crystal  symmetry  system  method  remark  result  experiment
CsCl-type CaPd  -  -  DFT-LDA  -  volume 20.0 Å³/atom  -
YTlSe2  P6_3/mmc, #194  +1% isotropic strain within the (0001) plane  r²SCAN  -  volume 29.5 Å³/atom  -
LaCu2Au  P4/mmm, #123  -  DFT-LDA  -  volume 18.8 Å³/atom  -
Ba2IrO4  I4/mmm, #139  uniaxial [110] strain of -1.5%  DFT-LDA  -  calculated band gap 0.00 eV  Ba2IrO4 (I4/mmm): band gap = 0.11 eV (film, 295 K, optical absorption edge)
cubic Laves phase TiCo2  -  shear strain of +5.4% between the [001] and [110] directions  DFT-LDA  -  density of states within about 0.2 eV of the Fermi level 1.411 states/eV per atom  -
LiCuZn2  P6_3/mmc, #194  -  PET-MAD-S 1.6 (machine-learned potential)  -  shear modulus (Hill average) 18.97 GPa; Young's modulus (Hill average) 51.67 GPa; elastic constant C11 105.9 GPa; elastic constant C12 80.08 GPa; elastic constant C13 30.66 GPa; elastic constant C33 85.57 GPa  -
Mo4SiCN2  Pmm2, #25  -  HSE  -  density of states within about 0.2 eV of the Fermi level 0.322 states/eV per atom  -
Al2NP  P3m1, #156  -1% isotropic strain within the (0001) plane  GGA-PBEsol  without LO-TO splitting  highest zone-center phonon frequency 718 cm-1  -